Simulation summary

| compound | symmetry | measured | theory | remark | result |
|---|---|---|---|---|---|
| cubic NaO$_{3}$W | - | - | r²SCAN, from the optical spectrum | - | plasma energy of the free electrons 5.40 eV |
| NiAs-type NiTe | P63/mmc | formation enthalpy = -39 kJ/mol (298 K) | r²SCAN+rVV10 | - | energy of formation -0.17 eV/atom |
| Sb2OS2 | P21/c | - | r²SCAN+D4 | - | energy of formation -0.65 eV/atom |
| BiSI | C2/m | BiSI (Pnma): density = 6.87 g/cm³ (298 K, X-ray) | r²SCAN+D3 | - | density 6.45 g/cm³ |
| BeVO2(PO4) | P1 | - | at 0 K, r²SCAN | - | largest clamped Pockels coefficient r 8.27 pm/V; clamped n³r in the best direction 46.2 pm/V; largest clamped n³r over the permittivity along the field 7.44 pm/V |
| Ra2CdWO6 | Fm-3m | - | a calculation of effective masses (r²SCAN on HSE06's structure, without spin-orbit coupling) | - | mean hole mass in r2SCAN 1.00 mₑ; density-of-states mass of the electrons 3.67 mₑ; electron mass in the lightest direction 1.79 mₑ; electron mass in the heaviest direction 1.79 mₑ; electrons' distance to the next band at their edge 0.87 eV; density-of-states mass of the holes 8.63 mₑ |
| Co$_{2}$Li$_{3}$P$_{3}$Sr | P4mm, No. 99 | - | r²SCAN | the magnetic order is undecided | net moment 0.14 μB/atom |
| Cr2GaN | P63/mmc | - | r²SCAN+rVV10 | - | energy of formation -0.50 eV/atom |
| matlockite-type BaClH | - | - | HSE | - | computed least direct gap 4.44 eV |
| C$_{2}$GaN$_{3}$ | Cmcm, No. 63 | - | optB86b-vdW | - | density 2.50 g/cm³ |
| CdInLiPd | F$\bar{4}$3m, No. 216 | - | phonons alone in r²SCAN, at 300 K | - | mean free path of electrons at 300 K in r2SCAN 16.5 nm |
| BaNa$_{2}$Zn | P4mm, No. 99 | - | r²SCAN | - | net moment 0.00 μB/atom |
| H$_{2}$NbRhSc | P4/nmm, No. 129 | - | r²SCAN | - | net moment 0.00 μB/atom |
| GePSbZn | P222$_{1}$, No. 17 | - | HSE | - | computed band gap 1.33 eV |
| spinel Al$_{2}$CdO$_{4}$ | - | - | a calculation of effective masses (r²SCAN on HSE06's structure, without spin-orbit coupling) | - | hole mass in the lightest direction 1.53 mₑ; hole mass in the heaviest direction 1.53 mₑ; holes' distance to the next band at their edge 0.07 eV; electrons' least distance to the next band, among the states near their edge 4.02 eV; holes' least distance to the next band, among the states near their edge 0.00 eV |
| BaF$_{4}$Sn | P4/nmm, No. 129 | highest zone-centre phonon = 467 cm⁻¹ (powder, Raman at ambient pressure) | r²SCAN+rVV10 | - | highest vibration at Γ, without the longitudinal shift 457 cm⁻¹; strongest Raman line between 120 and 400 cm⁻¹ 147 cm⁻¹; scattering efficiency of the strongest Raman line between 120 and 400 cm⁻¹ 60.0 10⁻⁹ per cm and steradian; scattering efficiency of all the Raman lines between 120 and 400 cm⁻¹, longitudinal ones aside 95.1 10⁻⁹ per cm and steradian; share of the strongest Raman line between 120 and 400 cm⁻¹ in the area of all above 50 cm⁻¹, longitudinal ones aside 20 % |